Simulation summary

DFT-PBEsol predicts that the intermetallic CuAl3 (110) surface (P4/mmm) (7.9 Å film) has a theoretical band gap of 0.00 eV. optB88-vdW predicts that a sheet of PtS2 (P-3m1) (4 layers) has a theoretical band gap of 0.44 eV. Experiment gives PtS2 (P-3m1) an optical gap of 1.6 eV (nanostructure, 1 layer). DFT (LDA) gives SnSi2C3 (P3m1) a theoretical band gap of 0.81 eV. HSE06@PBE predicts that InGa3O6 (indium gallium oxide) (R3) has a theoretical band gap of 3.77 eV. Experimentally, (In0.25Ga0.75)2O3 (alloy) has a band gap of 4.55 eV (film).